Calculated properties

Q: What does r2SCAN give for the (10-10) surface of Er3Mn2Co7 (R-3m)?
A: The surface formation energy is 1.92 J m-2.

Q: What does HSE06 give for rubidium lanthanum tungstate (C2/m)?
A: The formation enthalpy is -2.57 eV per atom.

Task: estimate the r2SCAN result for anti-rutile dititanium nitride(210) surface (remark: on (210), next to Ti).
Answer: H2O dissociation barrier relative to the adsorbed molecule at the r2SCAN level 0.15 eV, transition-state (TS) energy for H2O splitting at the r2SCAN level -1.193 eV and r²SCAN co-adsorption energy of adjacent H2O fragments -3.40 eV

Q: What does HSE06 give for Cr2SiO4 (Fddd)?
A: The magnetization M is 0.00 μ_B/atom.

In experiments on CdTe (F-43m), the ionisation energy is 5.7 eV.
Q: What does r2SCAN+rVV10 give for hexagonal cadmium(II) telluride(10-10) surface (P63mc)?
A: The VBM depth below vacuum is 5.54 eV.

Q: What does r2SCAN give for Zr5AuSb3 (P63/mcm)?
A: The atomic volume is 21.5 Å^3/atom.

Measurements on WN2 (R-3m) find a volume of 13.18 Å³/atom (diffraction).
Task: estimate the HSEsol result for tungsten dinitride (P6422).
Answer: atomic volume 20.4 Å^3/atom

Q: What does r2SCAN give for Bi2Os2O7 (Fd-3m)?
A: The atomic volume is 12.7 Å^3/atom.

Q: What does r2SCAN give for Y2Pt3Al5 (Ibam)?
A: The formation enthalpy is -1.08 eV per atom.

Q: What does r2SCAN give for AgGaOS (P21/c)?
A: The theoretical density is 5.11 g cm⁻³, the energy above the lowest-energy combination of other phases is 103 meV per atom and the cohesive energy is 3.89 eV per atom.

Q: What does r2SCAN give for SrMg5In2(010) surface (Immm)?
A: The r²SCAN adsorption energy of H is -0.55 eV, the r²SCAN adsorption energy of S is -2.42 eV and the r2SCAN adsorption energy of H relative to that of S is 1.87 eV.

Task: estimate the r2SCAN+rVV10 result for MgBe4Te5(11-21) surface (P3m1).
Answer: surface formation energy 0.47 J m-2

Q: What does r2SCAN give for PbMg18Hg17S36 (C2)?
A: The bulk elastic modulus is 58 GPa.

Task: estimate the r2SCAN result for Ba4Ir6O19 (I23).
Answer: magnetization M 0.00 μ_B/atom

In the lab, FeNi3 (Pm-3m) shows a saturation moment per atom of 1.2 μB (Cu3Au type, ordered, approximate).
Q: What does r2SCAN give for L12 FeNi3 (Pm-3m)?
A: The magnetization M is 1.33 μ_B/atom.

Task: estimate the r2SCAN+rVV10 result for InAsTe (Pnma) (elements: metals).
Answer: E_form of the lowest-energy stoichiometric antisite pair 0.59 eV

Q: What does r2SCAN give for Ti7V(CO3)16(-111) surface (P-1)?
A: The surface formation energy is 0.49 J m-2.

Task: estimate the HSE06, as a correction to r2SCAN result for SrAs2O6(10-11) surface (P-31m) (remark: about 0.6 eV less on a face of like energy).
Answer: electron affinity (EA) from the HSE06 hybrid functional 3.09 eV and HSE06 ionisation potential (IP) for the lowest-energy facet 8.81 eV

In the lab, PtSi (orthorhombic, Pnma) shows a density of 12.4 g/cm³ (298 K).
Task: estimate the r2SCAN result for platinum monosilicide (P4/nmm).
Answer: theoretical density 12.76 g cm⁻³, energy above the lowest-energy combination of other phases 71 meV per atom, cohesive energy 5.79 eV per atom and D(EF) 0.12 per eV per atom

Q: What does r2SCAN+rVV10 give for BaCuScTe3 (Cmcm)?
A: The atomic volume is 29.0 Å^3/atom.

When Sr3Al2O6 (Pa-3) is measured, the band gap is 6.3 eV.
Task: estimate the HSE06 result for tristrontium aluminate (R-3m).
Answer: calculated smallest valence-to-conduction band separation at the same k-point 4.96 eV

Task: estimate the PBEsol result for HfMnSb2 (P-3m1).
Answer: bulk elastic modulus 75 GPa

Q: What does r2SCAN+rVV10 give for PbTi4(PO4)6 (R-3)?
A: The shear modulus G is 55 GPa and the E is 130 GPa.

Task: estimate the r2SCAN+rVV10 result for MgNi7C32O32 (R3).
Answer: theoretical density 1.94 g cm⁻³, energy above the lowest-energy combination of other phases 493 meV per atom, cohesive energy 5.80 eV per atom and D(EF) 0.16 per eV per atom

Q: What does r2SCAN give for the V(O)^{×} defect in Cd2ScSbO6 (P21/c) (under oxygen-rich conditions)?
A: The ΔEf is 4.08 eV.

Task: estimate the r2SCANh result for Hf7Ti(CN2)4N8 (P3m1).
Answer: magnetization M 0.00 μ_B/atom

Q: What does r2SCAN+rVV10 give for InAl2As3(33-1) surface (Cc)?
A: The surface formation energy is 0.88 J m-2.

Q: What does r2SCAN+U give for CsFeF3 (C2/c)?
A: The theoretical density is 5.00 g cm⁻³ and the energy above the lowest-energy combination of other phases is -18 meV per atom.

Q: What does r2SCAN give for the (001) surface of HfNbSi (I4/mmm)?
A: The surface formation energy is 2.10 J m-2.

Task: estimate the learned potential, on a structure that it relaxed and DFT didn't result for Co2PS3(001) surface (P21) (slab: large).
Answer: ML-potential ΔE_ads(H2O) on the ML-relaxed, not DFT-relaxed, structure -0.74 eV, ML-potential ΔE_ads(NH3) on the ML-relaxed, not DFT-relaxed, structure -1.24 eV and MLIP adsorption energy difference (H2O minus NH3) on an MLIP-relaxed structure without DFT relaxation 0.497 eV

Q: What does r2SCAN give for MnAl2 (Immm)?
A: The theoretical density is 4.33 g cm⁻³, the energy above the lowest-energy combination of other phases is 39 meV per atom, the cohesive energy is 3.70 eV per atom and the D(EF) is 0.49 per eV per atom.

Q: What does r2SCAN give for NbVO5 (Pnma)?
A: The magnetization M is 0.00 μ_B/atom.